crystal, space group, case, functional, remark, theoretical minimum direct band gap [eV], measured
PbAs₂Se₂Te₂, #166, -, hybrid DFT (HSE06), -, 0.552, -
Zr₂SnSiO₈, #119, "+2% (001) biaxial strain, out-of-plane dimension fixed", HSE06@PBE, -, 4.960, -
Pd₃P₂S₈, #164, "(0001) biaxial strain, ε = -0.5%", PBE+D3(BJ), -, 1.556, -
ordered AlP₀.₅As₀.₅, #8, -, HSE06@PBE, -, 2.434, -
KLiTa2O6, R3, "+2.4% biaxial strain in the (0001) plane, other dimensions held", HSE06@PBE, -, 4.573, -
CsScMo₂O₈, #164, under uniaxial strain of +1% in the [1-100] direction, DFT (r2SCAN), -, 4.121, -
B₃P₂Sb, #44, -, HSE06@PBE, -, 1.455, -
CdGa₂S₄, #227, -, DFT (PBE), -, 1.695, CdGa2S4 (I-4): smallest direct gap 3.44 eV (optical absorption)
CaCl₂, #58, with the lattice vectors of CaBr₂, PBE0, -, 7.273, "unstrained CaCl2 (Pnnm): band gap 10.5 eV (single crystal, XPS and quantum yield)"
cubic LaAlO₃, #221, "[111] axis strained by +3%, remaining dimensions unchanged", DFT (PBEsol), -, 3.405, "unstrained LaAlO3 (perovskite, R-3c): band gap 5.6 eV"
Pb₂HfSnO₆, #25, -, hybrid DFT (HSE06), -, 3.517, -
Mg2CdZnO4, P4/mmm, -1% biaxial strain in the (110) plane, DFT (PBEsol), doubtful: the gap is so narrow that the bands may be crossed or inverted, 2.229, -
In₇GaTeSe₇, #156, -, hybrid DFT (HSE06), -, 0.929, -
La2Y2Lu2O9, P3m1, -, HSEsol, -, 5.246, -
YSc2InN4, I4/mmm, +2.25% shear strain between [110] and [001], DFT (r2SCAN), -, 1.044, -
alpha-GaPO₄, -, -, PBE0@PBE, -, 7.211, band gap 7.1 eV